DFT results

Q: What does PET-MAD-S 1.6 (machine-learned potential) give for Ba2HfPbO6 [P4/mmm]?
A: The C44 is 78.57 GPa.

Task: estimate the SevenNet-l3i5 (machine-learned potential) result for NaAg2AsS4 [I-42m] (remark: without LO-TO splitting).
Answer: highest Γ-point phonon frequency 366 cm^-1

Task: estimate the r²SCAN result for ZrTa2Si2Ge [Cmmm] (at 15 GPa).
Answer: N(E) within ~0.2 eV of EF 0.413 states/eV per atom

Task: estimate the PET-OMAD-S (machine-learned potential) result for YScIn2N4 [P4/mmm].
Answer: C44 105.0 GPa

Task: estimate the GGA-PBEsol result for CuAgBr2 [R3m] (-2% uniaxial strain along [0001]).
Answer: calculated lowest direct band-gap energy E_dir 0.346 eV

Q: What does rev-vdW-DF2 give for SnTiMoTe6 [Cm] (+1% biaxial strain in the (001) plane)?
A: The unit-cell parameter a is 14.85 Å, the length of lattice vector b is 3.769 Å, the length of lattice vector c is 9.208 Å, the ρ_calc is 6.810 g/cc, the avg. NN distance rNN is 2.782 Å and the shortest Sn–neighbor distance in the first coordination shell is 2.959 Å.

Q: What does MACE-MPA-0 (machine-learned potential) give for PtNiGeSi [Pm]?
A: The bulk modulus K is 152 GPa.

Q: What does r²SCAN give for a two-dimensional structure of ZnSn2O3?
A: The ionization potential (IP) is 5.26 eV.

Experimentally, unstrained AlSb (F-43m) has a smallest direct gap of 2.22 eV (300 K, optical).
Task: estimate the HSE06@PBE result for wurtzite aluminum antimonide (-1% biaxial strain in the (11-20) plane).
Answer: calculated lowest direct band-gap energy E_dir 1.487 eV

Experiment gives Cs2MoCl6 (Fm-3m) a = 10.27 Å (powder).
Q: What does GGA-PBE give for vacancy-ordered double perovskite cesium hexachloromolybdate(IV) [Fm-3m]?
A: The ρ_calc is 3.222 g/cc, the avg. NN distance rNN is 2.700 Å, the unit-cell parameter a is 10.58 Å and the average distance from the Mo site to its 6 nearest neighbors is 2.400 Å.

Q: What does GGA-PBEsol give for In2SbBi [R3m] (+1.6% biaxial strain in the (0001) plane, other dimensions held)?
A: The avg. NN distance rNN is 2.876 Å, the shortest Bi–neighbor distance in the first coordination shell is 2.917 Å and the first-shell Bi bond distance (max.) is 2.925 Å.

Task: estimate the GGA-PBEsol result for Ba2CaTi3O9 [Amm2] (-1.5% biaxial strain in the (001) plane) (remark: doubtful).
Answer: hole eff. mass (directional harmonic avg.) 1.273 m_0

Task: estimate the rigid-ion Morse (force field) result for SnGeSi2O8 [P321] (P321 order with 100% unlike pairs).
Answer: atomic volume 19.1 Å3/atom

Task: estimate the PET-OMat-S (machine-learned potential) result for MnFe2Ni3 [P4/mmm] (-0.8% biaxial strain in the (001) plane).
Answer: atomic volume 11.2 Å3/atom

Task: estimate the PET-OMAD-S (machine-learned potential) result for a two-dimensional structure of NbWMoS6.
Answer: enthalpy of formation -1.01 eV atom⁻¹

Task: estimate the RPBE result for HfNbCl6 [Fm-3m].
Answer: N(E) within ~0.2 eV of EF 0.768 states/eV per atom, shear modulus (VRH average) 25.39 GPa, modulus of elasticity (Hill average) 65.45 GPa, C11 128.5 GPa, C12 13.29 GPa and C44 13.60 GPa

Task: estimate the LDA+U result for LiBaLuTeO6 [F-43m].
Answer: atomic volume 11.6 Å3/atom

Task: estimate the GGA-PBEsol result for Mg6SSe4Te [P3m1].
Answer: enthalpy of formation -1.16 eV atom⁻¹

Experimentally, unstrained Se (chain-structured selenium, P3121) has a highest zone-centre phonon of 236 cm⁻¹ (powder, Raman spectroscopy).
Q: What does MACE-MPA-0+D3(BJ) (machine-learned potential) give for trigonal selenium (+3% biaxial strain in the (0001) plane, other dimensions held) (remark: without LO-TO splitting)?
A: The highest Γ-point phonon frequency is 215 cm^-1.

Task: estimate the SevenNet-0 (machine-learned potential) result for CuFe [P-6m2].
Answer: atomic volume 12.1 Å3/atom

Q: What does GGA-PBEsol give for PtAg4 [Immm]?
A: The enthalpy of formation is 0.01 eV atom⁻¹.

Q: What does MACE-MPA-0 (machine-learned potential) give for MnCoNi6 [Pmm2] (+1% uniaxial strain along [010])?
A: The elastic strain energy is 0.802 meV atom⁻¹ and the uniaxial stress (+ tensile, − compressive) is 2.264 GPa.

Q: What does PET-MAD-S 1.6 (machine-learned potential) give for Cd3Pb3Se2Te4 [P3m1] (remark: without LO-TO splitting)?
A: The highest Γ-point phonon frequency is 171 cm^-1.

Task: estimate the GGA-PBEsol result for Sc4AlN5 [R-3m] (remark: doubtful: the gap is so narrow that the bands may be crossed or inverted).
Answer: calculated lowest direct band-gap energy E_dir 1.202 eV

Q: What does HSEsol give for SiS2 [P42/mnm] (remark: doubtful: the step to a band edge, which was taken from another method's bands, may not hold here)?
A: The calculated energy gap is 0.00 eV.

Task: estimate the GGA-PBEsol result for YbGeP2 [P3m1] (remark: doubtful: the cell's symmetry or starting geometry may have kept it from a lower structure).
Answer: enthalpy of formation -0.14 eV atom⁻¹

Task: estimate the r²SCAN result for TaInS2 [P-6m2].
Answer: N(E) within ~0.2 eV of EF 0.308 states/eV per atom and average Fermi velocity 5.308 10⁵ m/s

Q: What does non-SCC DFTB+LJ (tight binding) give for boron nitride [P63/mmc] (+3.6% biaxial strain in the (0001) plane, other dimensions held)?
A: The conduction-band effective mass is 0.68 m_0.

Task: estimate the GW (G0W0 from PBE) result for Ga3Al3P4As2 [Pmm2].
Answer: calculated energy gap 1.98 eV

Q: What does GGA-PBE give for Fe3CoNi2P3 [Amm2]?
A: The enthalpy of formation is -0.48 eV atom⁻¹.

Task: estimate the PW91 result for Ta2NbCo9 [R3m].
Answer: calculated energy gap 0.00 eV

Q: What does GGA-PBE give for SrPbHf2O6 [Pmm2] (-3% biaxial strain in the (001) plane)?
A: The first-shell Sr bond distance (max.) is 3.354 Å and the ε⊥ (normal to the (001) plane) is 4.394 %.